Calculated properties

- ordered Cs₀.₅Rb₀.₅S (Imm2): M05-2X calculated band gap 4.90 eV
- ordered CsBeP₀.₅As₀.₅ (P6̄m2): DFT-PBEsol lowest optical phonon at the zone centre (negative if imaginary) 41.47 cm⁻¹, mean lattice thermal conductivity at 300 K 7.865 W/(m K), lattice thermal conductivity across the c axis at 300 K 10.61 W/(m K), mean lattice thermal conductivity at 300 K with a single isotope of each element 7.865 W/(m K)
- AlBa₂O₆Ta (Fm3̄m): DFT-PBEsol calculated band gap 3.63 eV
- Ta3Cr (P4/mmm), +2% biaxial strain in the (100) plane: DFT-r2SCAN lowest optical phonon at the zone centre (negative if imaginary) 91.25 cm⁻¹
- Na4AuBr2Cl (P2/m): DFT-PBEsol volume 25.2 Å³/atom
- Cu₂Se₃SnTeZn (Cm), -1.2% biaxial strain in the (001) plane: TM density of states within about 0.2 eV of the Fermi level 0.050 states/eV per atom
- CaSc2ZrO6 (R3), at 7.5 GPa: DFT-HSE06 calculated band gap 6.17 eV
- Al₄PtSi (P4/mmm): optB88-vdW formation energy -0.51 eV/atom
- CN₂Ru₂Ti (I4/mmm), on the lattice of Hf2TiCN2: DFT-PBEsol density of states within about 0.2 eV of the Fermi level 1.077 states/eV per atom, spin polarisation near the Fermi level -20.40 %, largest spin moment on one atom 0.691 μB
- AgCuMgSe₄Si (I4̄): DFT-r2SCAN (remark: without LO-TO splitting) highest zone-center phonon frequency 403 cm-1
- Al₉CuTi₂ (P3̄m1): DFT-HSE06 bulk modulus 108 GPa
- Al₃IrPt₂ (Cmmm): PET-OMat-S (machine-learned potential) volume 14.4 Å³/atom
- AuTa (Cmme): WC lowest optical phonon at the zone centre (negative if imaginary) 58.92 cm⁻¹
- LiAu2SbS4 (I-4): SOGGA11 hole mass (harmonic mean over directions) 0.514 m_e
- GaHf₂P (P6₃/mmc): DFT-r2SCAN calculated band gap 0.00 eV
- AlCdY₄Zn₂ (R3̄m): DFT-PBEsol calculated band gap 0.00 eV
- Ca4PbTe5 (I4/mmm): DFT-r2SCAN static dielectric constant 25.9
- Cu2SiSe3 (Imm2), at 2 GPa: HSEsol (remark: doubtful) calculated smallest direct gap 0.697 eV
- MgS (R3m): DFT-r2SCAN calculated smallest direct gap 4.145 eV
- L12 MnNi₃ (Pm3̄m), -0.8% biaxial strain in the (001) plane: DFT-r2SCAN density of states within about 0.2 eV of the Fermi level 0.481 states/eV per atom, mean Fermi velocity 4.680 10⁵ m/s, spin polarisation near the Fermi level -23.44 %, largest spin moment on one atom 3.605 μB, energy relative to the unstrained cell 1.195 meV/atom, mean in-plane stress, positive in tension -2.189 GPa; vs experimental value: unstrained MnNi3 (Pm-3m): ordered moment = 3.2 μB (for Mn, ordered alloy)
- Al₅AsGaP₅ (Cm): r²SCAN+SOC volume 20.9 Å³/atom
- ordered InSb₀.₇₅As₀.₂₅ (Pm3̄m): DFT-PBEsol (remark: doubtful: the cell and its end members may not have kept one structure) energy of mixing from InAs and InSb in the Fm-3m structure 30.14 meV/atom
- NbSSe₃W (P3m1): HSE06+D3(BJ) volume 19.1 Å³/atom
- Ca₂Se₃ (I4₁md): DFT (LDA) formation energy -1.52 eV/atom
- Mn (R3̄m), at 10 GPa: MEAM (force field) lowest optical phonon at the zone centre (negative if imaginary) 80.87 cm⁻¹
- Cu₂MgSe₂SiTe₂ (Fmm2): PET-OMat-S+D3(BJ) (machine-learned potential) volume 24.1 Å³/atom
- AlAs₂B₂P (Imm2): DFT-PBEsol longitudinal speed of sound in a polycrystal 7.467 km/s, transverse speed of sound in a polycrystal 4.505 km/s, elastic Debye temperature 592.5 K
- B₄NiTa (Cmmm): DFT-PBEsol elastic Debye temperature 614.8 K
- BaCaCs₂Se₄Zn (Cm): DFT-r2SCAN shortest distance from Ca to its first shell of neighbours 2.757 Å, longest distance from Ca to its first shell of neighbours 2.794 Å
- anatase HfO₂, at 12 GPa: DFT-r2SCAN (remark: without LO-TO splitting) highest zone-center phonon frequency 721 cm-1; vs experimental value: HfO2 (P21/c) at ambient pressure: highest zone-centre phonon = 773 cm⁻¹ (Raman scattering)
- LaCu2Au (P4/mmm), on the lattice of LaPd2Au: DFT-HSE06 (remark: without LO-TO splitting) highest zone-center phonon frequency 162 cm-1
- IrRuSnTi (I4̄m2): SevenNet-0 (machine-learned potential) (remark: doubtful: it relaxed to a cell whose proportions differ from the given one's by over 8%) lowest optical phonon at the zone centre (negative if imaginary) 26.00 cm⁻¹